Q: What does PET-MAD-S 1.6 (machine-learned potential) give for Zn2STe [P3m1, No. 156]?
A: The volume per atom is 23.9 Å3/atom.

Task: estimate the MACE-MPA-0 (machine-learned potential) result for the strontium lead niobium oxide Sr2PbNbO6 [I4/m, No. 87] (remark: without LO-TO splitting).
Answer: maximum zone-center phonon frequency (no LO-TO splitting) 696 cm-1

Q: What does rev-vdW-DF2 give for niobium diselenide (NbSe2) [P-3m1, No. 164] (in the NbS2 lattice)?
A: The lowest Γ-point phonon frequency excluding acoustic modes (imaginary reported as negative) is 159.7 cm-1.

Task: estimate the GGA-PBEsol result for the lead hafnium titanium oxide Pb3HfTi2O9 [P4/mmm, No. 123].
Answer: volume per atom 12.7 Å3/atom

Q: What does r²SCAN give for the hafnium zirconium oxide HfZr3O8 [I4/mmm, No. 139]?
A: The effective mass of electrons is 0.90 m0.

Q: What does LDA give for the cadmium zinc oxide CdZnO2 [P-4m2, No. 115]?
A: The bulk modulus B is 138 GPa.

Task: estimate the revPBE+D3 result for the magnesium cadmium zinc sulfide Mg6CdZnS8 [Cmmm, No. 65].
Answer: hole eff. mass (directional harmonic avg.) 0.538 m0

Q: What does r2SCAN+rVV10 give for In3PAs2 [P3m1, No. 156]?
A: The second-order elastic constant C33 is 118.5 GPa, the second-order elastic constant C44 is 26.50 GPa, the Poisson's ratio from the Hill-averaged bulk and shear moduli is 0.294, the empirically predicted hardness H_V is 4.581 GPa, the polycrystalline P-wave velocity is 4.415 km s⁻¹ and the S-wave velocity of the polycrystalline material is 2.383 km s⁻¹.

Q: What does HSEsol give for Cd5S2Se2Te [I-4m2, No. 119] (under 2 GPa pressure)?
A: The calculated electronic band gap is 1.38 eV.

Q: What does r²SCAN give for Co2AsBr [P3m1, No. 156] (under 4 GPa pressure)?
A: The DOS(E_F) is 0.377 states/eV per atom, the average band velocity magnitude at E_F is 2.998 10⁵ m/s, the spin polarisation of the electronic states near the Fermi level is -23.03 % and the maximum atom-resolved spin moment is 1.835 μ_B.

Q: What does optB88-vdW give for GeZr2O6 [C222, No. 21] (remark: doubtful)?
A: The hole eff. mass (directional harmonic avg.) is 3.284 m0.

Task: estimate the PBE+D3(BJ) result for the vanadium tin selenide VSnSe4 [P2/m, No. 10].
Answer: theoretical density 6.000 g/cc, average nearest-neighbor distance ⟨d_NN⟩ 2.539 Å, lattice constant a 5.684 Å, lattice constant b 3.559 Å, unit-cell edge length c 6.646 Å and β (conventional cell) 91.74 deg

Q: What does PET-OMAD-S (machine-learned potential) give for WC-type niobium nitride [P-6m2, No. 187]?
A: The volume per atom is 10.7 Å3/atom.
In experiments on it, the volume is 10.44 Å³/atom (diffraction).

Q: What does GGA-PBE give for the bismuth ruthenium lanthanum oxide BiRuLa2O6 [R3, No. 146]?
A: The spin polarisation of the electronic states near the Fermi level is -98.75 % and the maximum atom-resolved spin moment is 0.773 μ_B.

Task: estimate the GGA-PBEsol result for the hafnium tungsten oxide HfWO5 [C2, No. 5].
Answer: effective mass of electrons 2.02 m0

Task: estimate the HSE06@PBE result for Ag2PbGeTe4 [Ama2] (-2.4% biaxial strain in the (001) plane).
Answer: calculated electronic band gap 0.90 eV

Task: estimate the r2SCAN+rVV10 result for SbFeO3 [R3m, No. 160] (under uniaxial strain of -1.5% in the [0001] direction).
Answer: hole eff. mass (directional harmonic avg.) 1.446 m0 and maximum atom-resolved spin moment 3.969 μ_B

Q: What does GGA-PBEsol give for layered lithium nickel oxide?
A: The volume per atom is 8.2 Å3/atom.

Task: estimate the HSE06@PBE result for Na3As-type rubidium antimonide.
Answer: calculated E_g (direct) 0.744 eV
Measurements on Rb3Sb (cubic, Li3Bi type, Fm-3m) find a band gap of 1.0 eV (p-type).

Task: estimate the MACE-MPA-0 (machine-learned potential) result for copper(I) vanadate (Cu3VO4) [I-42m, No. 121] (under uniaxial strain of +1% in the [100] direction).
Answer: strain energy 0.218 meV per atom and axial stress under uniaxial loading (tensile positive) 0.559 GPa

Q: What does PW91 give for Sr2ZrMnO6 [P4/mmm] (remark: not the ground state)?
A: The calculated electronic band gap is 0.00 eV.

Task: estimate the GW (G0W0@PBE) result for zinc oxide (ZnO) [P4_2/mnm, No. 136] (under uniaxial strain of -2.25% in the [100] direction).
Answer: calculated electronic band gap 1.83 eV
Experimentally, unstrained ZnO (phase not stated) has a band gap of 3.4 eV (Zn-excess phosphor).

Task: estimate the GGA-PBEsol result for double perovskite BYNO (under biaxial strain of +2% in the (111) plane, other dimensions fixed).
Answer: strain energy 11.30 meV per atom and average in-plane stress (tensile positive) 6.167 GPa

Task: estimate the LDA result for the barium zirconium lead oxide Ba2ZrPbO6 [P4/mmm, No. 123].
Answer: second-order elastic constant C33 296.8 GPa, second-order elastic constant C44 76.36 GPa, Poisson's ratio from the Hill-averaged bulk and shear moduli 0.264, polycrystalline P-wave velocity 5.998 km s⁻¹, S-wave velocity of the polycrystalline material 3.396 km s⁻¹ and elastic-constant Debye temperature T_D 457.8 K